Computed values

compound, space group, case, experiment, theory, remark, result
Ru2Co3, -, "(001) film, about 13 Å thick ({110} on the underlying cubic axes), with Cu for the outermost Ru", -, PBEsol+DMFT, -, long-time d-shell moment in the paramagnet (maximum over sites) 1.111 Bohr magnetons; maximum equal-time d-shell moment 1.710 Bohr magnetons; quasi-particle mass in units of the bare band mass 2.422
CoCrO4, C2/c, "V substituting for Cr, 1 in 6", -, r2SCAN+rVV10, doubtful: the result may owe much to the strain of another method's geometry, largest atomic spin magnetic moment 2.632 Bohr magnetons
Ti₂As(001) surface, I4/mmm, 7.0 Å slab, -, optB88-vdW, -, work function Φ 3.0 eV
GaBaSbF(100) surface, P4/nmm, 9.6 Å slab, -, HSE06, -, CBM depth below vacuum 3.0 eV
Ni₄MgO₈, R3̄m, "Cl-for-O substitution (ClO) (3-fold site), 1/16 substitution", -, PBEsol+U, not the ground state, total magnetization of the cell 5 Bohr magnetons; largest atomic spin magnetic moment 1.709 Bohr magnetons
tetradymite-type Sb₂SeTe₂, R3̄m, "Pb-for-Sb substitution (PbSb), 1/14 substitution", "undoped Sb2SeTe2 (R-3m): band gap 0.34 eV (296 K, optical transmission)", r2SCAN+D3(BJ), -, calculated widest band gap in the vicinity of the Fermi level 0.275 eV; calculated HOMO-LUMO gap 0.000 eV
BiIrTe(001) surface, P2₁3, 13.0 Å slab, -, PET-MAD-S 1.6 (machine-learned potential), -, surface energy σ 1.0 J/m^2
NaLi2AgI4, I-42m, -, -, PBEsol, -, electron effective mass m* 0.31 m0
CuUCsS₃, Cmcm, -, "a = 4, b = 15.172, c = 10.326 Å (153 K, diffraction, on the paper's own axes)", PBEsol, -, unit-cell parameter a 3.905 Å; length of lattice vector b 15.19 Å; unit-cell parameter c 10.12 Å
PdKCsH₄, I4̄m2, -, -, HSE06, -, ΔHf -0.3 eV per atom
Al₄CuNi₂Pt(110) surface, P4mm, 10.3 Å slab, -, r2SCAN+rVV10, -, average DOS within approximately ±0.2 eV of the Fermi level 0.352 states/eV per atom
Mo₃TiSe₈, P6̄m2, "As-for-Se substitution (AsSe) (site 2 of 4), 1/24 substitution", -, HSE06+D3(BJ), doubtful: it includes the strain energy of another functional's geometry, substitution energy E_sub 1.7 eV
Ru3CoNi2, Cm, "(010) surface, 6.5 Å film", -, PBEsol, -, total magnetic moment per atom 0.3 Bohr magnetons per atom
ordered Bi₂Se₀.₅Te₂.₅(010) surface, C2/m, 8.7 Å slab, -, PBEsol, -, mean nearest-neighbour distance 2.877 Å; height difference between the highest and lowest nuclei in the film 7.408 Å; smallest interatomic separation 2.792 Å
CdRbSbBr₅Cl, P1, -, -, r2SCAN, -, density ρ 3.763 g/cc; mean nearest-neighbour distance 2.793 Å; unit-cell parameter a 7.115 Å; length of lattice vector b 7.131 Å; unit-cell parameter c 7.476 Å; mean separation ⟨d⟩ between chlorine and its 2 closest neighbors 2.663 Å
ordered Hf₂Ge₀.₅Si₀.₅, I422, -, -, vdW-DF-cx, -, average DOS within approximately ±0.4 eV of the Fermi level 0.457 states/eV per atom